First-principles data

Compound; Symmetry; Method; Remark; Result; observed
wolframite-type MgMoO4; P2/c; PBE+D3; -; "unit-cell edge length a 4.701 Å; b-axis lattice constant 5.720 Å; c 4.900 Å; lattice angle β 90.01 deg"; -
GdAs (gadolinium arsenide); Fm-3m, no. 225; DFT-PBEsol; -; unit-cell edge length a 5.806 Å; a = 5.854 Å
AlTa4C3 MAX phase; -; r2SCAN+D3; -; "unit-cell edge length a 3.115 Å; c 24.066 Å"; a = 3.112, c = 24.111 Å (293 K, diffraction)
NdB4 (neodymium tetraboride); P4/mbm, no. 127; DFT-r2SCAN; -; "unit-cell edge length a 7.239 Å; c 4.120 Å"; a = 7.22, c = 4.102 Å
AlTi4N3; P63/mmc; r2SCAN+D4; -; "unit-cell edge length a 2.972 Å; c 23.335 Å"; a = 2.988, c = 23.372 Å (Rietveld refinement of neutron and X-ray powder diffraction)
Ag6Mo10O33; P-1; B3LYP; it relaxed far from the starting structure; "unit-cell edge length a 7.617 Å; b-axis lattice constant 8.670 Å; c 12.142 Å; α 91.04 deg; lattice angle β 75.42 deg; unit-cell parameter γ 77.79 deg"; -
CoPS3; C2/m; DFT-PBE; -; "unit-cell edge length a 5.784 Å; b-axis lattice constant 10.010 Å; c 7.501 Å; lattice angle β 106.64 deg"; a = 5.897, b = 10.216, c = 6.664 Å (monoclinic layered, single crystal, 250 K, single-crystal neutron diffraction, on the paper's own axes)
AgInTe2 (silver indium telluride); I-42d, no. 122; SCAN; -; "unit-cell edge length a 6.467 Å; c 12.805 Å"; a = 6.42, c = 12.59 Å (chalcopyrite, 298 K)
Ag2GeS3; Cmc21, no. 36; HSEsol; -; "unit-cell edge length a 11.730 Å; b-axis lattice constant 6.954 Å; c 6.381 Å"; a = 11.788, b = 7.075, c = 6.343 Å (300 K, synchrotron powder XRD, on the paper's own axes)
cubic yttrium oxide; -; rVV10; -; unit-cell edge length a 10.694 Å; a = 10.62 Å (D5_3 (bixbyite type), diffraction)
Cd2SnO4 (cadmium stannate); Pbam, no. 55; vdW-DF3-opt2; -; "unit-cell edge length a 5.605 Å; b-axis lattice constant 9.971 Å; c 3.214 Å"; a = 5.546, b = 9.888, c = 3.193 Å (diffraction, on the paper's own axes)
Heusler AlTiCo2; -; rVV10; -; unit-cell edge length a 5.850 Å; a = 5.846 Å (L21 Heusler, polycrystal, X-ray Debye-Scherrer)
MnRu2Ge; Fm-3m, no. 225; r2SCAN+D3; -; unit-cell edge length a 5.947 Å; a = 5.985 Å (L21, 298 K)
defect chalcopyrite In2HgTe4; -; BEEF-vdW; -; "unit-cell edge length a 6.465 Å; c 12.783 Å"; a = 6.18, c = 12.3 Å
hexagonal titanium diboride; -; HSEsol; -; "unit-cell edge length a 3.003 Å; c 3.176 Å"; a = 3.03, c = 3.23 Å
AgTi2; I4/mmm, no. 139; AM05; -; "unit-cell edge length a 2.895 Å; c 11.885 Å"; a = 2.95 Å (MoSi2 type (C11b))
antifluorite sodium selenide; -; DFT-PBEsol; -; unit-cell edge length a 6.779 Å; a = 6.823 Å (antifluorite)
GaPd2; Pnma, no. 62; vdW-DF-cx; -; "unit-cell edge length a 5.479 Å; b-axis lattice constant 4.055 Å; c 7.795 Å"; a = 5.483, b = 4.056, c = 7.786 Å (295 K, diffraction, on the paper's own axes)
W18O49 (violet tungsten oxide); P2/m, no. 10; RPBE; -; "unit-cell edge length a 14.276 Å; b-axis lattice constant 3.830 Å; c 17.969 Å; lattice angle β 110.68 deg"; a = 18.318, b = 3.783, c = 14.028 Å (diffraction structure refinement, on the paper's own axes)
CsCl-type AgLa; -; RPBE; -; unit-cell edge length a 3.883 Å; a = 3.79 Å (CsCl type)
Pb3Sc5; P63/mcm, no. 193; PBE+D3; -; "unit-cell edge length a 8.455 Å; c 6.085 Å"; a = 8.467, c = 6.158 Å (diffraction)
cubic CaZrO3; Pm-3m; RPBE; -; unit-cell edge length a 4.167 Å; a = 4.02 Å (diffraction)
ulexite (NaCaB5O6(OH)6·5H2O); -; LAK; -; "unit-cell edge length a 6.627 Å; b-axis lattice constant 8.730 Å; c 12.768 Å; α 105.45 deg; lattice angle β 90.56 deg; unit-cell parameter γ 108.64 deg"; -
calcite-type VBO3; R-3c; rVV10; -; "unit-cell edge length a 4.656 Å; c 14.643 Å"; a = 4.573, c = 14.32 Å (diffraction)